First-principles data

HSE06 predicts that MgGa3SnP5 [P1] has a calculated direct band gap of 2.17 eV and a calculated band gap in the presence of spin-orbit coupling of 2.01 eV.
r²SCAN predicts that ZrTaC2 [R-3m, no. 166] has a magnetization M of 0.00 μ_B/atom.
r2SCAN, against HSE06's band edges gives the H_i defect in Cs3TaO4 [Pnma, no. 62] a donor ionization energy ΔED from the conduction band edge of 1.48 eV, an acceptor ionization energy of 3.68 eV, a deepest defect energy level (above the VBM or below the CBM, whichever is closer) of 1.48 eV and a ΔE_form(H_i, q = +1, EF = E_VBM) for a H2 gas reservoir of -2.23 eV.
r2SCAN+rVV10 gives SnV2Br6 [P312] a B0 of 22 GPa.
r²SCAN predicts that Nd2Cu2O5 [Pbam, no. 55] has a G-modulus of 62 GPa and a Young's modulus of 163 GPa.
r²SCAN predicts that TaNb [P42/mmc, no. 131] has a G-modulus of 39 GPa and a Young's modulus of 110 GPa.
r2SCAN+rVV10, harmonic gives Zr2C [P-3m1, no. 164] a lowest Γ-point optical phonon frequency (r2SCAN, negative if imaginary) of 19 1/cm, a r2SCAN wavenumber of the highest optical mode at Γ excluding the non-analytical term of 572 1/cm, a minimum r2SCAN phonon frequency at cell-doubling zone-boundary points (negative if imaginary) of -28 1/cm, a largest imaginary phonon frequency (r2SCAN, given as negative, 0 if none) of -28 1/cm and a phonon cutoff frequency from r2SCAN of 583 1/cm.
r²SCAN gives a (100) slab of Sr5CaSi2O10 [P21, no. 4] (remark: on (100), next to O and Sr) a ΔE‡_diss(H2*, r²SCAN) of 0.15 eV, a final-state energy for H2 dissociation onto adjacent sites (r2SCAN) of -0.42 eV and a r²SCAN transition state energy for dissociative chemisorption of H2 of -0.02 eV.
r²SCAN gives a (10-10) slab of TaGe2 [P6222, no. 180] a work function of 4.27 eV.
r²SCAN gives the (001) surface of BaHf6N9 [P-1] (remark: may be polar) a specific surface energy of 0.97 J m-2.
r²SCAN predicts that the (100) surface of AmTe [Fm-3m] has a work function of 3.14 eV.
HSE06 gives CuTcO4 [P3121, no. 152] a calculated energy band gap of 2.04 eV.
r2SCANh predicts that WSb2O6 [P21] has a calculated direct band gap of 2.74 eV, a calculated band gap in the presence of spin-orbit coupling of 2.65 eV, a theoretical density of 6.81 g/cc and an energy relative to the most stable decomposition products of -17 meV atom⁻¹. Measurements on WSb2O6 (tungstibite, P21212) find a density of 6.9 g/cm³ (single crystal). Measurements on WSb2O6 (P-1) find a band gap of 2.38 eV (nanostructure, UV-vis absorption edge of a suspension) and a band gap of 2.42 eV (nanostructure, UV-vis absorption edge of a suspension).
r2SCAN+D4 gives Al(TeO3)(OH) [P21/m, no. 11] a B0 of 54 GPa.
r²SCAN predicts that InGa5(OH)6F12 [P-1, no. 2] (spin polarization neglected) has a theoretical density of 4.39 g/cc and a cohesive energy Ec of 4.15 eV/atom.
r2SCAN+rVV10 predicts that ZnInSnN3 [C222] has a formation energy from the elements of -0.13 eV/atom.
r2SCAN+rVV10 predicts that Mg3Rh2Cu2CdSb4 [Pm, no. 6] has a magnetization M of 0.00 μ_B/atom.
r2SCAN+D4 gives ikunolite (Bi4S3) a volume per atom of 28.9 Å3/atom. Measurements on it find a volume of 27.83 Å³/atom (diffraction).
r2SCAN+U+rVV10 predicts that Ca7AgW8O32 [P-4, no. 81] has a volume per atom of 12.7 Å3/atom.
HSE06 gives Cu2HgSiO4 [Pmn21, no. 31] a calculated direct band gap of 0.41 eV, a calculated band gap in the presence of spin-orbit coupling of 0.42 eV, a theoretical density of 7.09 g/cc and an energy relative to the most stable decomposition products of 226 meV atom⁻¹.
HSE06 gives Ga12O17 [C2/m] a calculated direct band gap of 3.85 eV.
r²SCAN gives BiAl2S4 [P4/nnc, no. 126] a magnetization M of 0.00 μ_B/atom.
r²SCAN gives LiNi8Ga3O16 [P-4m2, no. 115] a volume per atom of 9.7 Å3/atom.
learned potential, on a structure that it relaxed and DFT didn't gives a (100) slab of RhInSn [Fmmm, no. 69] a CO adsorption energy E_ads by machine-learned force field (MLFF-optimised geometry, not re-optimised with DFT) of -1.01 eV.
HSE06 predicts that PdCl2 [Pnnm, no. 58] has a formation energy from the elements of -0.68 eV/atom. In the lab, PdCl2 (phase not stated) shows a formation enthalpy of -180 kJ/mol (298 K).
r²SCAN gives Cu2MoO4 [I-4] a magnetization M of 0.00 μ_B/atom.
r2SCAN+rVV10 predicts that a (100) slab of Li2Ca5(CO3)6·2H2O [P21/c, no. 14] has an E_vac − E_CBM (semilocal DFT) of 0.76 eV and a VBM depth below vacuum (semi-local functional) of 5.97 eV.
PBEsol predicts that a (011) slab of B5CN4 [Pmma, no. 51] has a specific surface energy of 2.93 J m-2.
r²SCAN gives AuTaNb2O8 [C2/c, no. 15] a volume per atom of 13.8 Å3/atom.
PBEsol gives a (01-12) slab of Ba6AgS5 [P-3m1, no. 164] a specific surface energy of 0.50 J m-2.
HSE06 predicts that HoZnPO [R-3m, no. 166] (remark: 4f levels left out) has a calculated energy band gap of 1.91 eV.
r2SCAN+rVV10 predicts that ZnBe3Se3S [Pmn21, no. 31] has a theoretical density of 4.27 g/cc, an energy relative to the most stable decomposition products of 32 meV atom⁻¹ and a cohesive energy Ec of 4.02 eV/atom.